{"formula": "In7As2Sb5", "sg": "R3m", "xc": "PET-OMAD-S+D3(BJ) (machine-learned potential)", "lowest zone-centre optic mode frequency (negative when imaginary) [1/cm]": 20.09, "average κL at 300 K [W/(m K)]": 6.334, "phonon thermal conductivity κph in the plane normal to c at 300 K [W/(m K)]": 6.539, "c-axis lattice thermal conductivity at 300 K [W/(m K)]": 5.922, "average lattice thermal conductivity of the isotopically pure crystal at 300 K [W/(m K)]": 6.355}
{"formula": "In2Ga2STe3", "sg": "P3m1", "xc": "r²SCAN+D3(BJ)", "a-axis lattice constant [Å]": 4.085, "lattice parameter c [Å]": 17.01, "density [g/cc]": 5.297, "nearest-neighbor distance averaged over all atoms [Å]": 2.615, "shortest Ga–X distance (X in the first shell) [Å]": 2.426, "distance from Ga to its farthest first-shell neighbor [Å]": 2.669}
{"formula": "In3BN4", "sg": "P-43m", "case": "at 6 GPa", "xc": "DFT (LDA)", "electronic density of states near the Fermi level (within about 0.2 eV) [states/eV per atom]": 0.029}
{"formula": "Na3Nb2BiO9", "sg": "P-3m1", "xc": "DFT-PBEsol", "atomic volume [A^3/atom]": 12.8}
{"formula": "MoPt5", "sg": "Cmmm", "xc": "PET-OMat-S (machine-learned potential)", "bulk modulus B0 [GPa]": 242}
{"formula": "MoRuIrO6", "sg": "P3m1", "xc": "DFT (r2SCAN)", "computed E_gap [eV]": 0.00}
{"formula": "w-InN", "expt.": "volume = 15.39 Å³/atom (diffraction)", "xc": "PET-OMAD-S (machine-learned potential)", "atomic volume [A^3/atom]": 15.5}
{"formula": "Cd3PCl3", "sg": "Pm", "xc": "DFT-PBEsol", "remark": "doubtful", "direction-averaged optical dielectric constant": 4.410, "mean long-wavelength refractive index": 2.100}
{"formula": "La6SnPbO4", "sg": "Cmmm", "xc": "DFT (r2SCAN)", "mean interatomic distance between lead and its 22 nearest neighbouring atoms [Å]": 3.899}
{"formula": "InAl3O6", "sg": "Cm", "xc": "G0W0+BSE", "EB of the lowest-lying direct exciton [eV]": 0.675, "index of refraction n at a wavelength of 589 nm accounting for electron-hole attraction": 1.760}
{"formula": "Cu2SbNS8", "sg": "C2", "xc": "r²SCAN+D3(BJ)", "remark": "without LO-TO splitting", "highest optical phonon frequency at Γ [1/cm]": 680}
{"formula": "NbPd2Zn3", "sg": "P4mm", "xc": "PBEsol+DMFT", "maximum long-time d-shell magnetic moment in the paramagnetic phase [Bohr magnetons]": 0.147, "maximum short-time (τ = 0) d-shell moment [Bohr magnetons]": 1.782, "quasiparticle mass enhancement": 1.082}
{"formula": "Mo2GeSi3", "sg": "P4mm", "xc": "DFT (r2SCAN)", "ρph(300 K) in the ab plane [μΩ·cm]": 20.89, "ρph(300 K) along c [μΩ·cm]": 14.44, "EPC constant λ": 0.090, "conduction-electron mean free path at 300 K [nm]": 34.74}
{"formula": "CsRbAuF6", "sg": "Cm", "xc": "PET-MAD-S 1.6 (machine-learned potential)", "VRH shear modulus G [GPa]": 14.57, "Young's modulus E in the Hill approximation [GPa]": 36.75, "Poisson's ratio (Hill)": 0.261, "aggregate compressional wave velocity VP [km s⁻¹]": 2.861, "isotropic aggregate VS [km s⁻¹]": 1.626, "elastic Debye temperature θD [K]": 206.4}
{"formula": "Zr4AuInN2", "sg": "P-6m2", "xc": "r²SCAN+SOC", "electronic density of states near the Fermi level (within about 0.2 eV) [states/eV per atom]": 0.408}
{"formula": "BaP3", "sg": "C2/m", "xc": "hybrid DFT (HSE06)", "computed lowest direct band-gap energy E_dir [eV]": 1.359}
{"formula": "Al4GeSiO10", "sg": "Amm2", "xc": "rigid-ion Morse (force field)", "remark": "doubtful: it relaxed to a cell whose proportions differ from the given one's by over 8%", "lowest zone-centre optic mode frequency (negative when imaginary) [1/cm]": 85.39}
{"formula": "TiZr2N3", "sg": "P63/mmc", "xc": "DFT (r2SCAN)", "atomic volume [A^3/atom]": 13.3}
{"formula": "Hg4CdS5", "sg": "I-4m2", "xc": "DFT-PBEsol", "second-order elastic constant C44 [GPa]": 24.35, "Poisson's ratio (Hill)": 0.379, "aggregate compressional wave velocity VP [km s⁻¹]": 3.407, "isotropic aggregate VS [km s⁻¹]": 1.507, "elastic Debye temperature θD [K]": 172.3}
{"formula": "CaY2S3O", "sg": "Cm", "xc": "hybrid DFT (HSE06)", "computed lowest direct band-gap energy E_dir [eV]": 3.589, "hole effective mass (harmonic mean over directions) [m₀]": 0.979, "VRH shear modulus G [GPa]": 38.24, "Young's modulus E in the Hill approximation [GPa]": 95.12, "Poisson's ratio (Hill)": 0.244, "aggregate compressional wave velocity VP [km s⁻¹]": 5.739}
{"formula": "BaNa2Mg", "sg": "Fm-3m", "xc": "rev-vdW-DF2", "atomic volume [A^3/atom]": 37.9}
{"formula": "AgPt", "sg": "P4/nmm", "case": "4 + 4 superlattice", "xc": "DFT (r2SCAN)", "ρph(300 K) in the ab plane [μΩ·cm]": 9.977, "ρph(300 K) along c [μΩ·cm]": 19.97, "EPC constant λ": 0.495, "conduction-electron mean free path at 300 K [nm]": 12.31}
{"formula": "TaCo3Zn2", "sg": "P4/mmm", "xc": "PET-OMat-S (machine-learned potential)", "second-order elastic constant C44 [GPa]": 84.90, "Poisson's ratio (Hill)": 0.336, "aggregate compressional wave velocity VP [km s⁻¹]": 4.829, "isotropic aggregate VS [km s⁻¹]": 2.403, "elastic Debye temperature θD [K]": 343.5}
{"formula": "Pb2Cd2SSe3", "sg": "R3m", "xc": "DFT (r2SCAN)", "hole effective mass (harmonic mean over directions) [m₀]": 0.444}
{"formula": "Ti2Pd2GeSi", "sg": "R3m", "xc": "DFT-PBEsol", "remark": "without LO-TO splitting", "highest optical phonon frequency at Γ [1/cm]": 319}
{"formula": "NiAsS", "sg": "Pmn21", "xc": "DFT-PBEsol", "electronic density of states near the Fermi level (within about 0.2 eV) [states/eV per atom]": 0.589, "VRH shear modulus G [GPa]": 57.01, "Young's modulus E in the Hill approximation [GPa]": 149.2, "Poisson's ratio (Hill)": 0.309, "aggregate compressional wave velocity VP [km s⁻¹]": 5.850, "isotropic aggregate VS [km s⁻¹]": 3.076}
{"formula": "Zr3PtRh2Zn3", "sg": "P-62m", "xc": "DFT (r2SCAN)", "atomic volume [A^3/atom]": 17.0}
{"formula": "ScBiAs2O8", "sg": "Pnc2", "xc": "SevenNet-0 (machine-learned potential)", "ΔEf [eV atom⁻¹]": -1.74}
{"formula": "wurtzite InP", "case": "+1.5% uniaxial strain along [1-100]", "expt.": "unstrained InP (F-43m): volume = 25.03 Å³/atom (diffraction)", "xc": "PBEsol+D3", "atomic volume [A^3/atom]": 25.6}
{"formula": "K2HgF5", "sg": "P4/mmm", "xc": "DFT-PBEsol", "atomic volume [A^3/atom]": 19.6}
{"formula": "Li2In", "sg": "I4/mmm", "xc": "DFT-PBEsol", "ρph(300 K) in the ab plane [μΩ·cm]": 9.107, "ρph(300 K) along c [μΩ·cm]": 40.43, "EPC constant λ": 0.451, "conduction-electron mean free path at 300 K [nm]": 9.868}
{"formula": "Ba4Sn2SeS7", "sg": "P1", "xc": "DFT (r2SCAN)", "lowest zone-centre optic mode frequency (negative when imaginary) [1/cm]": 47.40, "mean long-wavelength refractive index": 2.147}